First-principles data

According to r2SCAN+D3(BJ), tetragonal H8Si [No. 119] (at 1 GPa) has a hole effective mass mh* harmonically averaged over directions of 2.164 m_e.
At the LDA level, R-Nb2O5 [No. 12] (-1.5% biaxial strain parallel to (100)) shows a hole effective mass mh* harmonically averaged over directions of 1.867 m_e.
According to OFR2, tetragonal Bi2CuGe [No. 122] has an electronic DOS in a window of about ±0.2 eV centered on the Fermi energy of 0.471 states/eV per atom.
At the r2SCAN level, trigonal IO6ScSn [No. 149] shows a ρ of 5.785 g/cm^3, an a of 5.352 Å, a length of lattice vector c of 4.473 Å and an average Sn-site bond length (6 nearest neighbors) of 2.103 Å.
At the r2SCAN+D3(BJ) level, orthorhombic ClGeH2I [No. 33] shows an average volume per atom of 23.9 Å³/atom.
According to r2SCAN, trigonal iron oxide (Fe6O) [No. 162] has a magnetic moment per atom of 2.48 μB per atom.
According to CHGNet 0.3.0 (machine-learned potential), orthorhombic Zr-Ta-Mo compound ZrTa4Mo [No. 38] (-3% biaxial strain parallel to (010)) has an average volume per atom of 18.4 Å³/atom.
According to r2SCAN+rVV10, tetragonal Pd-Ni-Sn compound PdNiSn [No. 129] has a formation energy per atom of -0.31 eV atom⁻¹.
According to r2SCAN, Ca2Au4GaGe3 [P-4m2] (+0.5% uniaxial strain along [001]) has an electronic DOS in a window of about ±0.2 eV centered on the Fermi energy of 0.390 states/eV per atom.
According to r2SCAN+D3(BJ), VPt2S6 [P-3m1] has an electronic DOS in a window of about ±0.2 eV centered on the Fermi energy of 0.266 states/eV per atom, a spin polarisation in the vicinity of the Fermi level of 71.39 % and a largest atomic spin magnetic moment of 1.381 μ_B.
At the PET-OMat-S (machine-learned potential) level, cubic ordered CdTe0.75S0.25 [No. 221] (remark: without LO-TO splitting) shows an ω_max(Γ) of 129 cm-1.
At the optB86b-vdW level, cubic Ar [No. 225] (at 4.5 GPa) shows a hole effective mass mh* harmonically averaged over directions of 1.521 m_e.
At the r2SCAN level, orthorhombic potassium oxide (KO) [No. 64] ([100] axis strained uniaxially by +1.5%) shows a hole effective mass mh* harmonically averaged over directions of 4.034 m_e, a strain energy of 0.597 meV per atom and a σ_uniaxial (tensile > 0) of 0.809 GPa.
According to PBEsol+DMFT, orthorhombic calcium copper oxide (CaCuO2) [No. 65] (+1.5% uniaxial deformation along [001], cell otherwise fixed) has a maximum PM-phase persistent d-shell moment of 0.780 μ_B and a largest instantaneous d-shell magnetic moment of 0.915 μ_B.
According to r2SCAN, monoclinic I3O9Y [No. 14] has a calculated direct band gap of 4.110 eV.
At the r2SCAN level, hexagonal calcium arsenide (CaAs) [No. 194] (starting from the NiAs-type structure) shows a formation energy per atom of -0.95 eV atom⁻¹.
According to r2SCAN, hexagonal neodymium rhodium germanide (NdRh6Ge4) [No. 187] (at 4 GPa) has a volumetric change of -1.954 %.
At the MS-PBEl level, orthorhombic Ir-Li-Al compound Ir6LiAl5 [No. 65] ([001] axis strained uniaxially by +1.5%) shows an electronic DOS in a window of about ±0.4 eV centered on the Fermi energy of 0.205 states/eV per atom.
According to LDA, rhodochrosite (MnCO3) [R-3c] (+2% uniaxial strain along [0001], other dimensions held) has a magnetic moment per atom of 0.00 μB per atom.
At the MACE-MPA-0 (machine-learned potential) level, monoclinic ordered BeZn0.5Cd2.5S4 [No. 5] shows a lowest zone-center optical phonon frequency (negative if imaginary) of 47.09 cm-1.
At the PBEsol level, MgH12TeO9 [R3] shows an a of 8.931 Å, a length of lattice vector c of 8.533 Å, a ρ of 2.603 g/cm^3 and an average nearest-neighbor distance of 1.171 Å. In experiments on it, a = 9.029, c = 8.979 Å.
According to r2SCAN+SOC, a two-dimensional structure of HfS2Se2Ta (biaxial in-plane strain ε = +4.8%) has an electronic DOS in a window of about ±0.2 eV centered on the Fermi energy of 0.519 states/eV per atom.
According to r2SCAN, tetragonal Sc-Rh-Pt-Sn compound ScRhPtSn [No. 119] (+3% biaxial strain parallel to (110)) has an a of 4.253 Å, a length of lattice vector c of 7.824 Å, a ρ of 10.85 g/cm^3, an average nearest-neighbor distance of 2.889 Å, a distance from scandium to the closest atom in its first coordination shell of 2.889 Å and a maximum first-shell Sc–neighbour separation r_max of 3.075 Å.
At the BLYP level, orthorhombic Nb-Zn compound Nb4Zn [No. 69] (using the Nb4Au cell parameters) shows an electronic DOS in a window of about ±0.2 eV centered on the Fermi energy of 0.977 states/eV per atom.